Computed values

Crystal, Space group, Method, Remark, Result, expt.
orthorhombic F4O2V3, Pbcn, r2SCAN+rVV10, -, density 4.34 g/cm³; energy above competing phases 15 meV/atom; cohesive energy 5.68 eV/atom, -
rhombohedral osmium beryllium boride OsBe3B2, R3m, DFT-r2SCAN, -, volume 7.9 Å³/atom, -
monoclinic potassium thallium iron fluoride KTl2FeF6, C2/m, r2SCAN+U, the magnetic order is undecided, net magnetic moment 0.00 μB/atom, -
monoclinic O7P2V2, C2/m, r2SCAN+rVV10, -, density 3.78 g/cm³; energy above competing phases 77 meV/atom; cohesive energy 5.80 eV/atom, -
monoclinic AlCaGdO6Ti, Pc, r2SCAN+U, -, volume 10.8 Å³/atom, -
rhombohedral rubidium iron fluoride RbFeF6, R-3, r2SCAN+U, -, volume 14.8 Å³/atom, -
rhombohedral rubidium potassium oxide RbKO, R-3m, vdW-DF3-opt2, -, density 3.33 g/cm³; energy above competing phases 4 meV/atom, -
tetragonal erbium cobalt boride ErCo4B4, P4_2/nmc, DFT-PBE, -, shear modulus 105.8 GPa; Young's modulus 276 GPa, -
K2HgF2, P4/nmm, DFT-r2SCAN, -, formation energy -2.29 eV/atom, -
orthorhombic Y-U-Ru compound Y2URu2, Pbam, DFT-r2SCAN, the magnetic order is undecided, net magnetic moment 0.24 μB/atom, -
tetragonal AsBaMn2P, I4mm, DFT-r2SCAN, -, formation energy -1.02 eV/atom, -
Pb2OI2, Ibam, r2SCAN+rVV10, -, density 7.17 g/cm³; cohesive energy 3.36 eV/atom, -
hexagonal nickel copper boride Ni6CuB3, P6_3mc, DFT-PBE, -, formation energy -0.21 eV/atom, -
hexagonal lanthanum gold zinc silicide La2AuZn2Si, P-6m2, DFT-r2SCAN, -, density 7.47 g/cm³; energy above competing phases 66 meV/atom; cohesive energy 3.81 eV/atom; states at Fermi level 0.55 per eV per atom, -
orthorhombic manganese rhodium germanide MnRhGe, Pnma, DFT-r2SCAN, -, shear modulus 55 GPa; Young's modulus 146 GPa, -
Y2ZrC2Cl2, R-3m, DFT-PBE, -, calculated band gap 0.00 eV, -
cubic Ru-Pd-Al compound RuPdAl2, Fm-3m, DFT-r2SCAN, -, bulk modulus 200 GPa, -
scheelite-type LuO4V, I4_1/a, DFT-PBE, -, calculated band gap 2.54 eV, "LuO4V (I41/amd): optical gap = 3.76 eV (at an unstated temperature, by optical absorption, on a single crystal)"
α-BrNTi, Pmmn, DFT-HSE06, -, band gap by HSE06 1.60 eV, -
NaGd2CuS4, R3m, DFT-PBE, -, net magnetic moment 0.00 μB/atom, -
monoclinic potassium silver fluoride K2Ag2F5, P2_1/m, DFT-r2SCAN, -, net magnetic moment 0.00 μB/atom, -
trigonal copper iodide CuI, P3m1, vdW-DF-cx, -, density 6.00 g/cm³; energy above competing phases 55 meV/atom, CuI (F-43m): density = 5.63 g/cm³ (298 K)
monoclinic beryllium chromium fluoride Be2CrF6, P2_1/c, r2SCAN+U+rVV10, the magnetic order is undecided, net magnetic moment 0.44 μB/atom, -
Pd3S4Cl2, C2/m, DFT-r2SCAN, -, formation energy -0.45 eV/atom, -